Computed values

In experiments on GaP (P63mc), the band gap is 2.19 eV (nanostructure, film, 10 K, photoluminescence excitation). According to PBE0@PBE, a (10-10)-oriented surface of wurtzite gallium phosphide (film 10.0 angstroms in thickness) has a computed VBM–CBM gap of 2.82 eV.
At the SCAN level, a (001) slab of titanium dioxide (TiO2) (ca. 14 Å thick) shows a computed VBM–CBM gap of 3.08 eV.
In the lab, ScN (Fm-3m) shows a band gap of 0.9 eV. At the HSE03 level, rocksalt scandium nitride [Fm-3m] shows a computed VBM–CBM gap of 0.75 eV.
At the DFT (PBEsol) level, Mg2InSn [Cmmm] shows a computed VBM–CBM gap of 0.00 eV.
At the DFT (PBE) level, a (11-20)-oriented surface of ZrTiN2 [P-6m2] (film 7.6 angstroms in thickness) shows a computed VBM–CBM gap of 0.00 eV.
According to PBE+D3(BJ), Cu3MgCd2P4 [P-42m] has a computed VBM–CBM gap of 0.00 eV.
According to rSCAN, Sr2ZrTiO6 [Fm-3m] has a computed VBM–CBM gap of 3.01 eV.
At the DFT (PBE) level, Mg6As2BiSb [Fmm2] (remark: doubtful: the gap is so narrow that the bands may be crossed or inverted) shows a computed VBM–CBM gap of 0.06 eV.
Experiment gives bulk TaGe2 (C40, P6222) a band gap of 0 eV (a metal, no gap). According to DFT (PBEsol), a (0001)-oriented surface of CrSi2-type tantalum digermanide (film 13.5 angstroms in thickness) has a computed VBM–CBM gap of 0.00 eV.
Measurements on InGaO3 (C2/m) find a band gap of 3.3 eV (β-Ga2O3 type, approximate). At the HSE06@PBE level, monoclinic InGaO3 [C2/m] shows a computed VBM–CBM gap of 3.38 eV.
At the GLLB-SC level, a two-dimensional crystal of HfSSe [Cm] (2-layer) shows a computed VBM–CBM gap of 1.66 eV.
At the DFT (r2SCAN) level, the (11-20) surface of Ta2Nb2C3 [R3m] (6.2 Å film) shows a computed VBM–CBM gap of 0.00 eV.
At the PW91+U level, a (111) film of Li2Te (about 11 Å thick) shows a computed VBM–CBM gap of 2.86 eV.
At the WC level, a (001)-oriented surface of cesium strontium bromide (CsSrBr3) [Pnma] (film 8.1 angstroms in thickness) shows a computed VBM–CBM gap of 4.56 eV.
In the lab, GaS (beta-GaS, hexagonal layered, P63/mmc) shows a band gap of 2.44 eV (few layers, 10.3 nm, spectroscopic imaging ellipsometry). According to DFT-LDA, a two-dimensional crystal of hexagonal gallium(II) sulfide (1L nanosheet) has a computed VBM–CBM gap of 2.49 eV.
According to revPBE, a (100)-oriented surface of Ga3PAs2 [Imm2] (film 8.0 angstroms in thickness) has a computed VBM–CBM gap of 1.25 eV.
According to HSE06@PBE, W3MoS6Se2 [Cm] has a computed VBM–CBM gap of 1.29 eV.
At the revPBE+D3 level, GeSnO4 [Cmmm] shows a computed VBM–CBM gap of 0.69 eV.
According to DFT (PBEsol), a (100)-oriented surface of Sr2Pt2Cd [Immm] (film 6.8 angstroms in thickness) has a computed VBM–CBM gap of 0.00 eV.
When bulk BaAg2SnS4 (orthorhombic, I222) is measured, the band gap is 1.88 eV (single crystal). At the WC level, a (010)-oriented surface of BaAg2SnS4 [I222] (film 7.1 angstroms in thickness) shows a computed VBM–CBM gap of 1.67 eV.
At the DFT (PBEsol) level, InCu3O2 [P2] shows a computed VBM–CBM gap of 0.00 eV.
As measured, SnS2 (P-3m1) has a band gap of 2.27 eV (monolayer). According to PBE+D3(BJ), a sheet of 2H-SnS2 [P-3m1] (4 layers) has a computed VBM–CBM gap of 1.40 eV.
At the DFT (r2SCAN) level, AgCuAl3 [P3m1] shows a computed VBM–CBM gap of 0.00 eV.
At the DFT (PBEsol) level, GeSi3O8 [P2/m] shows a computed VBM–CBM gap of 3.48 eV.